According to GGA-PBE, Cl<sub>5</sub>Cu<sub>2</sub>Li<sub>3</sub> [C2/m] has a formation energy of -1.38 eV/atom. According to r²SCAN, a (11-20) slab of Al<sub>6</sub>NiRu [P-6m2] (thickness t = 4.2 Å) has a work function of 4.38 eV. According to GGA-PBEsol, a (001) thin film of TiC (titanium(IV) carbide) (~13 Å thick, outermost Ti replaced by Nb) has a mean distance to the nearest neighbour of 2.084 Å, a height between the outermost atoms of 10.92 Å and a distance from a replaced site to the nearest atom of the rest of the film of 2.037 Å. According to GGA-PBEsol, a (0 1 0) slab of monoclinic gallium sesquiselenide (thickness t = 17.5 Å) has an electron affinity of 4.11 eV. At the LDA level, a (0001) slab of Y<sub>2</sub>O<sub>3</sub> (yttrium sesquioxide) [R-3c] (thickness t = 10.0 Å) shows an ionization potential of 3.91 eV. According to rev-vdW-DF2, a freestanding sheet of BP (boron monophosphide) [P6<sub>3</sub>/mmc] (2-layer-thick film) (remark: doubtful: the k-points may have missed a band edge, or a crossing of bands) has an ionization potential of 5.37 eV. According to GGA-PBEsol, MoC (molybdenum monocarbide) [P6<sub>3</sub>/mmc] has a density of states within about 0.4 eV of the Fermi level of 0.356 states/eV per atom. At the HSE06@PBE level, a (0 1 0) slab of O<sub>4</sub>SiSn [Cmmm] (thickness t = 6.4 Å) shows a calculated band gap of 3.33 eV. According to PBE+D3(BJ), substitutional Sc on the Ta site in MoS<sub>3</sub>SeTa [P3m1] (1 in every 4 substituted) has a density of states within about 0.4 eV of the Fermi level of 0.276 states/eV per atom. At the LDA level, a freestanding sheet of VSe<sub>2</sub> (vanadium(IV) selenide) [P-3m1] (1-layer-thick film) (remark: not the ground state) shows a work function of 5.31 eV. In the lab, VSe2 (P-3m1) shows a work function of 5 eV (film, 1 layer, 300 K, synchrotron photoemission). According to r²SCAN, substitutional Ti on the Sc site in cryolite-type Cl<sub>6</sub>Na<sub>3</sub>Sc (1 in every 4 substituted) (remark: doubtful: it includes the strain energy of another functional's geometry) has a substitution energy of 2.22 eV. At the GGA-PBE level, a freestanding sheet of As<sub>4</sub>S<sub>3</sub>Se<sub>3</sub> (remark: doubtful) shows an electron affinity of 4.38 eV. According to MEAM (force field), a (11-20) slab of L11 CoPt (thickness t = 6.8 Å) has a surface energy of 2.30 J/m2. At the PW91 level, BCo<sub>2</sub>PW<sub>2</sub> [Pmn2<sub>1</sub>] shows a density of states within about 0.4 eV of the Fermi level of 0.616 states/eV per atom. At the GGA-PBEsol level, substitutional As on the Ge site (site 3 of 4) in C<sub>3</sub>Ge<sub>4</sub>Si<sub>3</sub> [Cm] (1 in every 12 substituted) shows a lattice constant a of 5.932 Å, a lattice constant b of 3.423 Å, a lattice constant c of 14.90 Å, a mean distance from the doped site to its 4 nearest neighbours of 2.135 Å and a change in volume per atom of 2.129 %. According to SevenNet-0+D3(BJ) (machine-learned potential), a freestanding sheet of Bi<sub>2</sub>Sb<sub>4</sub>Se<sub>2</sub>Te<sub>7</sub> [Cm] (1-layer-thick film) has a cleavage energy of 0.43 J/m2. At the PBE+D3(BJ) level, a freestanding sheet of AgBr<sub>4</sub>Ga [C2/m] (2-layer-thick film) shows an electron affinity of 4.76 eV. At the GGA-PBE level, a (11-20) slab of AsGa<sub>2</sub>InSb<sub>2</sub> [P3m1] (thickness t = 8.8 Å) shows an electron affinity of 3.96 eV. At the GGA-PBEsol level, a (0 1 0) slab of CNZr<sub>4</sub> [Cmmm] (thickness t = 7.7 Å) shows a surface energy of 2.10 J/m2. According to EAM (force field), AlFe3Co [Cm] (remark: doubtful: the cell and its end members may not have kept one structure) has an energy of mixing from Fe4Co and Al4Co in the I4/m structure of -100.2 meV/atom. According to GFN1-xTB (tight binding), zinc-blende gallium monophosphide has a longitudinal speed of sound in a polycrystal of 5.661 km/s, a transverse speed of sound in a polycrystal of 3.163 km/s and an elastic Debye temperature of 370.9 K. Measurements on it find a longitudinal speed of sound of 6.32 km/s (298 K), a transverse speed of sound of 3.75 km/s and a Debye temperature of 450 K (zincblende, 0 K). At the PBE0@PBE level, PS<sub>3</sub>Sn [R-3] shows a calculated band gap of 2.73 eV. At the r²SCAN level, Se substituting for As in Al2SbAs [P-4m2] (1 in 8) (remark: doubtful: it includes the strain energy of another functional's geometry) shows a substitution energy of 0.66 eV. At the GGA-PBE level, a (0 0 1) slab of CoMo<sub>2</sub>S<sub>4</sub> [C2/m] (thickness t = 10.8 Å) shows a surface energy of 1.75 J/m2. According to LDA, Zn substituting for Li in α-LiAlO2 [R-3m] (1 in 16) has a net spin moment of the cell of 0.925 μB and a largest spin moment on one atom of 0.304 μB. According to r²SCAN, a neutral Ar interstitial defect in AlIn<sub>2</sub>P<sub>3</sub> [P3m1] (vs. pure elements, 24 atoms/cell) has a formation energy of 4.73 eV. According to GGA-PBEsol, Cd<sub>8</sub>S<sub>3</sub>Se<sub>5</sub>Te<sub>4</sub>Zn<sub>4</sub> [P1] has an electron effective mass of 0.08 m_e. At the PET-OMat-S (machine-learned potential) level, Ge<sub>2</sub>Si<sub>3</sub>Sn [P3m1] (remark: without LO-TO splitting) shows a highest zone-center phonon of 453 cm-1. At the GGA-PBEsol level, a freestanding sheet of Hf<sub>3</sub>S<sub>2</sub>Se<sub>4</sub>Te<sub>2</sub>Zr shows an energy of mixing from Hf2SSe2Te and Zr2SSe2Te as such sheets of -0.434 meV/atom. According to RPBE, the (100) surface of NaAlGe [P4/nmm] (8.4 Å film) (remark: doubtful) has a density of states within about 0.2 eV of the Fermi level of 0.124 states/eV per atom. According to GGA-PBE, AlGa3P4 [P-43m] has a static dielectric constant of 12.2. According to LDA, neutral antisite As on the Ga sublattice (site 5 of 5) in AlAs<sub>6</sub>Ga<sub>5</sub> [P3m1] (vs. pure elements, 36 atoms/cell) (remark: doubtful: it includes the strain energy of another functional's geometry) has a formation energy of 1.83 eV.